Simulation summary

Formula  Symmetry  System  Method  Remark  Result  experiment
CoPtPd2Si4  No. 6  -  PBE  -  shortest distance from Pd to its first shell of neighbours 2.419 Å; longest distance from Pd to its first shell of neighbours 2.894 Å  -
trigonal GST225  -  -  LDA  doubtful: the k-points may have missed a band edge, or a crossing of bands  calculated band gap 0.24 eV  optical gap 0.5 eV (hexagonal)
Ta3NbC4  C2/m  +0.8% uniaxial strain along [010]  r2SCAN  -  volume 11.2 Å³ per atom  -
hexagonal BaTiO3  P63/mmc  +2% uniaxial strain along [1-100]  rigid-ion Morse (force field)  -  lowest optical phonon at the zone centre (negative if imaginary) 65.89 cm⁻¹  -
MgCd2HgTe4  No. 8  -  PBE+D3(BJ)  -  hole mass (harmonic mean over directions) 0.174 m_e  -
In2AlP2Sb  No. 156  -  PET-MAD-S 1.6 (machine-learned potential)  -  formation energy -0.34 eV per atom  -
HfZrS4  -  sheet  PBEsol  -  formation energy -1.58 eV per atom  -
In2SeS  -  sheet  HSE06  doubtful  ionization potential 6.80 eV  -
NiAg  No. 166  -  MACE-MPA-0 (machine-learned potential)  -  shear modulus (Hill average) 48.37 GPa; Young's modulus (Hill average) 128.2 GPa; elastic constant C11 215.3 GPa; elastic constant C12 98.39 GPa; elastic constant C13 69.53 GPa; elastic constant C33 201.6 GPa  -
InGaO3  No. 8  -  LDA  -  volume 11.8 Å³ per atom  InGaO3 (P63/mmc): volume 11.42 Å³/atom (diffraction)
InGa3O6  No. 146  -0.75% uniaxial strain along [0001]  PET-MAD-S 1.6+D3(BJ) (machine-learned potential)  -  volume 10.2 Å³ per atom  -
GeSi2O6  C2  -  HSE06@PBE  -  calculated smallest direct gap 6.479 eV  -